orthorhombic Si4C3Ge (space group No. 38), gallium incorporated on the silicon sublattice (Ga(Si)) (next to 4 C), sublattice concentration 1/16 by LDA => N(E) within ~0.4 eV of E_F 0.078 states/eV per atom
GeBiSbTe4, neutral vacancy on the tellurium sublattice (V(Te)) (next to 3 Bi and 3 Ge) in a sheet, 28-atom host supercell by PBE (remark: doubtful) => ionization potential 5.08 eV
monoclinic InGaAl3As5 (space group No. 8) by PBEsol => formation energy from the elements -0.35 eV/atom
monoclinic Ta4Nb2O15 (space group No. 8) by HSE06@PBE => theoretical bandgap 4.76 eV
B1 SrTe, barium incorporated on the strontium sublattice (Ba(Sr)), sublattice concentration 1/16 by LDA (remark: doubtful: it includes the strain energy of another functional's geometry) => substitution energy E_sub 0.08 eV
zincite (ZnO), (10-10) slab, 11.4-Å-thick slab by LDA => specific surface energy 1.42 J m⁻²
W3Mo2Ru (space group Amm2) by PBE => theoretical bandgap 0.00 eV
ε-InSe (space group No. 187), isolated sheet, thickness of 3 layers by r²SCAN => conduction band minimum below the vacuum level 4.58 eV [observed: InSe (layered, R3m): electron affinity 4.45 eV (few layers)]
SnPtS4 (space group P2/m), sheet, 2 layers by LDA => conduction band minimum below the vacuum level 5.02 eV
tetragonal Mn2CoGaN (space group No. 123) by LDA (VWN) => magnetic moment 0.48 Bohr magnetons per atom
orthorhombic WMo2Si6 (space group No. 21) by LDA => V/N 13.1 Å3/atom
C15 ScAl2 (space group No. 227) by PBEsol (remark: doubtful) => N(E) within ~0.4 eV of E_F 0.546 states/eV per atom
NaCl-type CaSe (0 0 1), 5.9-Å-thick slab by PBE+D3 => specific surface energy 0.56 J m⁻²
C15 HfW2 (space group Fd-3m), Na substituting for Hf, 1 in 8 by optB86b-vdW (remark: doubtful: it includes the strain energy of another functional's geometry) => substitution energy E_sub 4.56 eV
orthorhombic ordered Hf0.5Zr0.5Si (0 1 0) (space group No. 26), 5.3-Å-thick slab by PBEsol (remark: doubtful: it includes the strain energy of another functional's geometry) => specific surface energy 2.52 J m⁻²
monoclinic In2AlAs3 (space group No. 6) by PBE+D3 => theoretical bandgap 0.28 eV
hexagonal BaAu2 (11-20) (space group No. 191), 4.8-Å-thick slab by LDA (remark: doubtful) => N(E) within ~0.2 eV of E_F 0.292 states/eV per atom
Bi3SbSe6, isolated sheet by HSE06 => theoretical largest gap near E_F 1.237 eV, theoretical gap between the highest occupied and lowest unoccupied levels 1.237 eV
rhombohedral InScNP (11-20) (space group No. 160), 7.5-Å-thick slab by PBEsol => theoretical bandgap 1.28 eV
Li4SSe (space group R-3m), (11-20) surface, 4.2 Å film by HSE06 => conduction band minimum below the vacuum level 1.73 eV
trigonal Ga5AlAs6 (space group No. 156), lead incorporated on the gallium sublattice (Pb(Ga)) (site 5 of 5), sublattice concentration 1/15 by r²SCAN => cell length a 4.035 Å, lattice constant c 19.89 Å, ⟨d_NN⟩ (dopant site, 4-fold coordination) 2.739 Å, volume change per atom 2.696 %
L12 Ni3Fe (space group Pm-3m) by PBEsol => N(E) within ~0.2 eV of E_F 0.710 states/eV per atom, mean Fermi velocity ⟨v_F⟩ 3.388 10⁵ m/s, degree of spin polarisation around E_F -58.72 %, maximum spin magnetic moment on a single atom 2.863 μ_B [observed: ordered moment 2.99 μB (Cu3Au type, for Fe, ordered state)]
Ta2F (space group Fmmm), C substituting for F, 1 in 12 by PBEsol => N(E) within ~0.4 eV of E_F 0.677 states/eV per atom
rhombohedral Mn4Cu (10-11) (space group No. 166), 6.4-Å-thick slab by PBE (remark: doubtful: it includes the strain energy of another functional's geometry) => specific surface energy 3.14 J m⁻²
trigonal Ba3TiFe2O9 (space group No. 164), neutral vacancy on the iron sublattice (V(Fe)) (site 3 of 3), 30-atom host supercell by PBEsol => average nearest-neighbor outward relaxation at the defect site 0.136 Å, maximum host-atom displacement 0.145 Å
monoclinic Pb3Se2Te (0 1 0) (space group No. 11), 8.8-Å-thick slab by PBEsol => avg. NN distance r_NN 2.887 Å, film thickness (nucleus to nucleus) 6.980 Å, separation of the closest pair of atoms 2.847 Å
monoclinic NaLiAl2O4 (0 1 0) (space group No. 12), 5.7-Å-thick slab by SevenNet-l3i5 (machine-learned potential) => specific surface energy 1.33 J m⁻²
trigonal In3GaTe2Se2 (space group No. 156), antimony incorporated on the selenium sublattice (Sb(Se)) (next to 3 Ga), sublattice concentration 1/8 by LDA => theoretical gap between the highest occupied and lowest unoccupied levels 0.000 eV
cubic MgAg2La (space group No. 225) by PBEsol => cell length a 7.136 Å, ρ_calc 6.928 g cm⁻³, avg. NN distance r_NN 3.090 Å, separation of the closest pair of atoms 3.090 Å
Mg3ZnO4 (space group Pm-3m), N substituting for O (next to 4 Mg and 2 Zn), 12.5% N by PBE (remark: doubtful: the moment doesn't fit the electron count, so bands are partly filled on this k-mesh) => net spin magnetization integrated over the cell 0.687 μ_B, maximum spin magnetic moment on a single atom 0.267 μ_B
rhombohedral GaAs (space group No. 166), neutral arsenic self-interstitial (As(i)), 28-atom cell, As-rich growth conditions by PBEsol => E_form 2.35 eV
Zn2SSe (space group P-4m2), neutral S vacancy, 32-atom cell by HSE06@PBE => theoretical largest gap near E_F 2.794 eV, theoretical gap between the highest occupied and lowest unoccupied levels 2.794 eV